Calculated properties

orthorhombic barium monosilicide (BaSi) in Cmcm, under 0.5 GPa; DFT (PBE) (remark: without LO-TO splitting); highest zone-center phonon frequency: 326 cm-1
trigonal Al4 S2 Se1 Te1 in P3m1; PET-OMAD-S+D3(BJ) (machine-learned potential) (remark: without LO-TO splitting); highest zone-center phonon frequency: 471 cm-1
orthorhombic C1 N2 Nb2 W1 in Immm; DFT (PBE); computed band gap: 0.00 eV
trigonal Li1 Nb1 S2 in P-3m1; DFT (PBE) (remark: doubtful: it includes the strain energy of another functional's geometry); formation energy: -1.12 eV/atom
tetragonal Fe1 Ni9 Pd1 Pt1 in P4mm; DFT (PBE); computed band gap: 0.00 eV
double perovskite Rb2AgSbBr6; DFT (PBEsol); mean electron effective mass: 0.26 m_e
monoclinic Co1 Pd1 Si2 in P2_1; DFT (PBEsol); volume: 12.2 Å³/atom
orthorhombic Ag5 Cl2 P1 S4 in Amm2; DFT (PBEsol); formation energy: -0.30 eV/atom
Y2O3 in P6/mmm, started as P321; DFT (PBEsol); lowest optical phonon at the zone centre (negative if imaginary): 135.4 cm⁻¹; mean electronic relative permittivity: 3.533; long-wavelength refractive index (mean over directions): 1.879; birefringence (extraordinary less ordinary index): 0.271; vs expt.: Y2O3 (Ia-3): electronic permittivity = 3.7 (square of refractive index), refractive index = 1.92 (average index)
trigonal Ga2 In1 N3 in P3m1, +3% (0001) biaxial strain; GLLB-SC; mean electron effective mass: 0.11 m_e
Na4Ti3NiO8 in R-3m; PBE+U; largest spin moment on one atom: 1.770 μB
spinel cobalt ferrite in Fd-3m; rigid-ion Morse (force field); volume: 10.3 Å³/atom
trigonal Cs1 F6 Rb1 Sn1 in P3m1, +1% (10-10) biaxial strain; DFT (PBEsol); energy relative to the unstrained cell: 0.068 meV/atom; mean in-plane stress, positive in tension: 0.366 GPa
monoclinic Co2 O4 Pt1 Sn1 in C2/m; DFT (PBEsol); volume: 10.8 Å³/atom
FeAl in Pm-3m; DFT (PBE) (remark: without LO-TO splitting); highest zone-center phonon frequency: 346 cm-1
monoclinic Hf1 Ni1 Si4 in P2/c; PW91; computed band gap: 0.00 eV
Hf2VCN2 in P-3m1; DFT (PBE) (remark: doubtful); density of states within about 0.2 eV of the Fermi level: 0.455 states/eV per atom
orthorhombic ordered Zr0.2Ti0.8N in Immm; PET-OMAD-S (machine-learned potential); formation energy: -1.93 eV/atom
CdAg in Pm-3m, on the lattice of MgAg; DFT (PBE); elastic constant C44: 57.63 GPa; Poisson's ratio (Hill average): 0.399
copper (Cu); DFT-LDA; density of states within about 0.2 eV of the Fermi level: 0.297 states/eV per atom; mean Fermi velocity: 10.96 10⁵ m/s
orthorhombic Co4 Hf3 Ni2 Si6 in F222, +0.5% (001) biaxial strain; DFT (PBE); density of states within about 0.4 eV of the Fermi level: 0.630 states/eV per atom
strontiofluorite (strontium difluoride), -2% (110) biaxial strain; DFT-LDA; volume: 14.9 Å³/atom; vs expt.: unstrained SrF2 (Fm-3m): volume = 15.54 Å³/atom (diffraction)
orthorhombic Cl1 Cs1 O3 in Pmn2_1, +3% (100) biaxial strain; DFT (PBE); mean electron effective mass: 1.71 m_e
monoclinic Bi1 S3 Sb1 in Cm; PBE+D3; formation energy: -0.32 eV/atom
K2TaNbO6 in P4/mmm, +5.4% shear strain between [001] and [100]; PBEsol0; computed smallest direct gap: 3.954 eV
hexagonal Ce1 Hg1 Sn1 in P6_3mc; DFT (PBEsol); volume: 25.1 Å³/atom
monoclinic Nb2 Se5 Te3 Ti2 in Pm; r2SCAN+D3(BJ); mean distance from the Ti site to its 6 nearest neighbours: 2.663 Å
ZnTiIr2 in Fm-3m, -2.4% biaxial strain in the (111) plane; DFT (PBE) (remark: without LO-TO splitting); highest zone-center phonon frequency: 262 cm-1
monoclinic C7 Ge1 Si8 in Pm, -1.2% axial strain in the [001] direction; DFT (r2SCAN); longest distance from Ge to its first shell of neighbours: 2.211 Å; mean transverse strain: 0.193 %
monoclinic Hf1 N6 Zr5 in C2/m; DFT (PBEsol); formation energy: -1.98 eV/atom
tetragonal ordered Cs0.5Rb0.5F in P4/mmm; PET-MAD-S 1.6 (machine-learned potential); volume: 24.9 Å³/atom
rhombohedral ordered GaTe0.5Se0.5 in R3m, -0.75% (0001) biaxial strain; MACE-MPA-0+D3(BJ) (machine-learned potential) (remark: without LO-TO splitting); highest zone-center phonon frequency: 267 cm-1